First-principles data

| crystal | symmetry | system | observed | method | remark | result |
|---|---|---|---|---|---|---|
| BaCaF4 | R-3m | (11-20) surface, 10.3 Å film | - | PBEsol | - | EA 0.80 eV |
| ordered In0.25Al0.75N | P3m1, No. 156 | neutral N vacancy (site 1 of 4), pure-element reservoirs, 32-atom supercell | - | revPBE+D3(BJ) | doubtful: it includes the strain energy of another functional's geometry | formation energy E_f 5.51 eV |
| ZnSiN2 | R3m | neutral Si-on-N antisite (next to 3 Si and 1 Zn), 28-atom cell, from the pure elements | - | PBEsol | - | formation energy E_f 4.36 eV |
| Al2Zn | Immm, No. 71 | (001) surface, 16.9 Å thick layer | - | PBEsol | - | theoretical band gap Eg 0.00 eV |
| ordered Sn0.5Si2Ge0.5C2 | Cm, No. 8 | - | - | r2SCAN | doubtful: it includes the strain energy of another functional's geometry | mixing energy relative to SnSi4Ge5 and SnSi4C5 in the Cm structure 212.3 meV atom⁻¹ |
| triiron silicide | Fm-3m, No. 225 | - | ordered moment = 1.2 μB (for Fe) | PBE | - | mean Fermi velocity ⟨vF⟩ 2.846 10⁵ m/s; maximum spin magnetic moment on a single atom 2.586 μ_B |
| W2NbTaS5O3 | Cm, No. 8 | - | - | PET-MAD-S 1.6 (machine-learned potential) | - | cell volume per atom 16.0 Å³/atom |
| Cd3SSeTe | P3m1, No. 156 | substitutional Br on the S site (site 2 of 2), 1-in-6 replacement | - | PBEsol | - | theoretical energy gap between occupied and unoccupied states 0.000 eV |
| A15 niobium-three-tin | - | neutral N interstitial, Sn-rich limit, 32-atom supercell | - | SevenNet-0 (machine-learned potential) | - | formation energy E_f -0.88 eV |
| PdTiSi2 | Pmc21, No. 26 | - | - | PET-OMAD-S (machine-learned potential) | - | cell volume per atom 14.5 Å³/atom |
| Pt2NiPdSi4 | Pm | - | - | PBEsol | - | formation enthalpy -0.67 eV/atom |
| epsilon-titanium(II) oxide | - | (10-10) surface, 11.6 Å thick layer | - | PBE | - | DOS within ~0.2 eV of EF 0.615 states/eV per atom |
| SnZnSe2 | R3m | sheet, 4 layers | - | r²SCAN+D3(BJ) | doubtful: the gap is so narrow that the bands may be crossed or inverted | theoretical minimum direct band gap 0.354 eV |
| ordered WS1.5Te0.5 | Pmc21, No. 26 | two-dimensional structure, 2-layer | - | HSE03 | doubtful | E_vac − E_VBM 4.21 eV |
| aluminum orthoniobate | Pbcn, No. 60 | neutral O interstitial, pure-element reservoirs, 48-atom supercell | - | PBE | doubtful: it includes the strain energy of another functional's geometry | formation energy E_f 2.79 eV |
| ordered Al0.5In0.25Ga0.25Te0.25Se0.75 | Cm, No. 8 | - | - | PET-OMAD-S+D3(BJ) (machine-learned potential) | - | GH 18.72 GPa; Hill-averaged Young's modulus 47.58 GPa; maximum phonon frequency at Γ (simulation cell) 373.8 1/cm; mixing energy relative to In3GaTeSe3 and Al3GaTeSe3 in the Cm structure -8.627 meV atom⁻¹ |